Simulation summary

monoclinic O6SSeSr2 (Pm, no. 6); MACE-MPA-0 (machine-learned potential); min. optical phonon freq. at Γ (imag. as negative) 42.49 cm⁻¹
Al<sub>3</sub>B<sub>3</sub>As<sub>4</sub>P<sub>2</sub> (Amm2); PBE+D3(BJ) (remark: doubtful: the gap is so narrow that the bands may be inverted); effective mass of electrons 0.54 m_0
Sr<sub>3</sub>Bi<sub>2</sub>O<sub>8</sub> (R-3m); WC; min. optical phonon freq. at Γ (imag. as negative) -139.1 cm⁻¹
CrB-type calcium monosilicide (Cmcm); r2SCAN meta-GGA; DOS near E<sub>F</sub> (about ±0.2 eV) 0.370 states/eV per atom; melting temperature T<sub>m</sub> 1595 K; vs lab value: melting point 1597 K (handbook value)
TbMo3Fe9 (Imm2); DFT (PBE); E<sub>form</sub> -0.01 eV per atom
Co3NiSi8 (Pmmm), +3% biaxial strain in the (001) plane; DFT (PBEsol); volume 13.0 Å^3/atom
SnSi2CGe2 (P3m1); PW91; DOS near E<sub>F</sub> (about ±0.2 eV) 0.273 states/eV per atom
BaCaTi<sub>2</sub>O<sub>6</sub> (Imm2); DFT (PBEsol) (remark: without LO-TO splitting); ω<sub>max</sub>(Γ) 800 cm⁻¹
Sr2TiNbO6 (P4/mmm); r2SCAN meta-GGA; volume 12.6 Å^3/atom
copper(I) telluride (C2/c); RPBE; ΔE (vs. Fm-3m phase) -28.63 meV/atom
orthorhombic As5Co6ErFe2 (Pmmn, no. 59); DFT (PBE); E<sub>form</sub> -0.33 eV per atom
CoCu (P-3m1); EAM (force field); volume 11.5 Å^3/atom
NaTi<sub>4</sub>BiO<sub>8</sub> (R3m); SevenNet-0 (machine-learned potential) (remark: without LO-TO splitting); ω<sub>max</sub>(Γ) 521 cm⁻¹
cobalt(II) chloride (C2/m); optB86b-vdW; net magnetization 0.00 μ_B/atom
Re<sub>3</sub>B (Cmcm), under 12 GPa pressure; DFT (PBE); DOS near E<sub>F</sub> (about ±0.2 eV) 0.554 states/eV per atom
Ba2ScSbO6 (P4/mmm); HSEsol; calculated E<sub>gap</sub> 2.03 eV; vs lab value: Ba2ScSbO6 (Fm-3m): band gap 4.2 eV (powder, diffuse reflectance)
tantalum carbide (P-62m); DFT (PBEsol) (remark: doubtful: it includes the strain energy of another functional's geometry); E<sub>form</sub> -0.20 eV per atom; vs lab value: TaC (Fm-3m): formation enthalpy -143.6 kJ/mol (298 K)
Ti4CN3 (R-3m), +1.5% biaxial strain in the (0001) plane; DFT (PBEsol); lattice constant a 3.033 Å; c lattice constant 29.06 Å; D<sub>calc</sub> 5.282 g/cm³; average nearest-neighbour interatomic distance 2.123 Å; minimum distance from N to its nearest neighbors 2.119 Å; maximum first-shell N–neighbour separation r<sub>max</sub> 2.148 Å
Mg<sub>2</sub>Bi (P6/mmm); DFT (PBEsol) (remark: without LO-TO splitting); ω<sub>max</sub>(Γ) 253 cm⁻¹
MgZn2O3 (C2221); SevenNet-0 (machine-learned potential); volume 12.4 Å^3/atom
CdSn<sub>2</sub>GeO<sub>4</sub> (Cm); rev-vdW-DF2; minimum distance from Cd to its nearest neighbors 2.228 Å; maximum first-shell Cd–neighbour separation r<sub>max</sub> 2.553 Å
hexagonal Cs2F6Th (P-62m, no. 189); DFT (PBEsol); calculated E<sub>gap</sub> 6.37 eV
In<sub>2</sub>GaAl<sub>3</sub>P<sub>6</sub> (Cm); HSE06@PBE; calculated E<sub>gap</sub> 2.13 eV
Pb<sub>2</sub>LaNbO<sub>6</sub> (Pmm2); HSE06@PBE; calculated lowest direct bandgap 3.126 eV